Computed values

Within DFT-LDA, ferroelectric LiNbO3 (R3c) (remark: doubtful: it includes the strain energy of another functional's geometry) is found to have a ΔE_f of -2.91 eV per atom. When it is measured, the formation enthalpy is -1365.2 kJ/mol (hexagonal, 298 K). A sheet of γ-InSe (R3m) (3 layers) was studied in HSE06@PBE, where its computed VBM–CBM gap equals 1.31 eV. Experimentally, InSe (rhombohedral gamma, R3m) has a band gap of 1.34 eV (few layers, 12 nm, photoluminescence). Within PBE0@PBE, the (10-10) surface plane of C2SiZr (No. 186) (14.2 Å film) is found to have a computed lowest direct bandgap of 1.366 eV. Within HSEsol, the (001) surface plane of rock-salt SSr (No. 225) (8.9 Å film) is found to have a computed VBM–CBM gap of 3.35 eV. Measurements on bulk SSr (Fm-3m) find a band gap of 4.1 eV. Within GGA-PBEsol, a neutral Al vacancy (site 1 of 3) in InAl3O6 (Cm) (30-atom cell) is found to have an average outward breathing displacement of the defect's nearest neighbours of 0.210 Å and a largest host-atom relaxation distance of 0.342 Å. Na2BiNbO6 (Fm-3m) was studied in revTPSS, where its computed VBM–CBM gap equals 0.80 eV. The (001) surface plane of c-Si (12.3 Å film, hydrogen-capped) was studied in SCAN, where its computed lowest direct bandgap equals 1.388 eV. Experiment gives Si (Fd-3m) a smallest direct gap of 3.35 eV (298 K, unstrained, E0' transition at zone centre). The (010) surface of NiCuAl (Cm) (5.5 Å film) was studied in GGA-PBE, where its work function Φ equals 4.32 eV. Within PBE+D3(BJ), a sheet of BiSbS3 (R3m) (3 layers) is found to have a cleavage energy E_cl of 0.35 J m⁻². CdInAlO4 (R3m) (under +1.5% of biaxial strain in the (0001) plane (on the ordered crystal's own axes)) was studied in r²SCAN, where its computed width of the largest electronic gap close to E_F equals 1.560 eV and its computed energy of the lowest unoccupied state relative to the highest occupied state equals 1.560 eV. SnGe2CSi8 (P1) was studied in PET-OMAD-S (machine-learned potential), where its ΔE_f equals 0.16 eV per atom. HfN3NbZr (No. 44) was studied in DFT-LDA (remark: doubtful: it includes the strain energy of another functional's geometry), where its ΔE_f equals -1.94 eV per atom. A free-standing 2D crystal of NbPdS6Ta (No. 8) (2 layers) was studied in r2SCAN+rVV10, where its work function Φ equals 5.62 eV. Within GGA-PBEsol, the (010) surface plane of NbTa (No. 65) (4.6 Å film) is found to have a mean NN distance of 2.688 Å, a film thickness t from the outermost nuclear positions of 2.154 Å and a closest atom–atom distance of 2.672 Å. Within HSE, the point defect V_N[0] (next to 1 Al and 3 Ga) in Al2GaN3 (No. 186) (48-atom cell) is found to have a computed width of the largest electronic gap close to E_F of 2.159 eV and a computed energy of the lowest unoccupied state relative to the highest occupied state of 0.000 eV. In experiments on Al2GaN3 (alloy, P63mc), the band gap is 4.87 eV (film, optical transmittance and reflectance). The point defect I_Te (next to 3 V) in S2Te2VW (No. 156) (1 in 8) was studied in PBE+D3(BJ), where its cell spin magnetic moment equals 1.667 Bohr magnetons and its maximum atom-resolved spin moment equals 0.376 Bohr magnetons. Ge2S6Sn (No. 5) was studied in MS2, where its computed VBM–CBM gap equals 2.08 eV. Within DFT-LDA, the (001) surface plane of C54 Si2Ti (No. 70) (8.4 Å film) is found to have an E_surf of 2.23 J m⁻². A neutral Li interstitial in monoclinic ZrO2 (P21/c) (24-atom cell, Zr-rich) was studied in BLYP (remark: doubtful: it includes the strain energy of another functional's geometry), where its formation enthalpy equals 1.06 eV. The (11-20) surface plane of rhombohedral AlLaO3 (No. 167) (5.4 Å film) was studied in r2SCAN+D4, where its E_vac − E_CBM equals 1.77 eV. The (11-20) surface of YAl2Si2 (P-3m1) (8.4 Å film) was studied in r2SCAN+SOC (remark: doubtful: it includes the strain energy of another functional's geometry), where its E_surf equals 1.21 J m⁻². Within GGA-PBE, the (100) surface plane of NiPtSi2 (No. 31) (7.0 Å film) is found to have an average DOS within approximately ±0.2 eV of the Fermi level of 0.433 states/eV per atom. The (11-20) surface of SrMg2N2 (P-3m1) (5.5 Å film) was studied in DFT-LDA, where its E_vac − E_CBM equals 3.48 eV. Within GGA-PBE, a free-standing 2D crystal of ClCrO is found to have a magnetization M of 1.00 μ_B/atom. Within GGA-PBEsol, the (11-20) surface plane of AgGe2InO6 (No. 148) (10.4 Å film) is found to have an E_vac − E_CBM of 5.69 eV. Within rev-vdW-DF2, S4SnZr (No. 10) is found to have a lowest ω_opt(Γ) (< 0 if imaginary) of 27.54 cm^-1. CaHf2O6Pb (No. 25) was studied in SevenNet-0+D3(BJ) (machine-learned potential), where its ΔE_f equals -3.04 eV per atom. Within GGA-PBEsol, the point defect V_Si[0] in GeHfN8Si4 (No. 82) (28-atom cell) is found to have an average outward breathing displacement of the defect's nearest neighbours of 0.199 Å and a largest host-atom relaxation distance of 0.592 Å. Within PET-OMat-S (machine-learned potential), the (11-20) surface plane of Al3As2Sb (No. 156) (8.3 Å film) is found to have an E_surf of 0.58 J m⁻². Within HSE, a sheet of rhombohedral CrCl3 (R-3) (2 layers) is found to have an E_vac − E_CBM of 4.51 eV. Cd2TiSnO6 (R3) was studied in GGA-PBEsol, where its average high-frequency dielectric constant equals 5.420, its directionally averaged long-wavelength refractive index equals 2.328 and its signed birefringence (n_ε − n_ω) equals -0.139. The (010) surface of NiAg2Cu2Al5 (Cm) (8.2 Å film) was studied in GGA-PBE (remark: doubtful), where its average DOS within approximately ±0.2 eV of the Fermi level equals 0.330 states/eV per atom.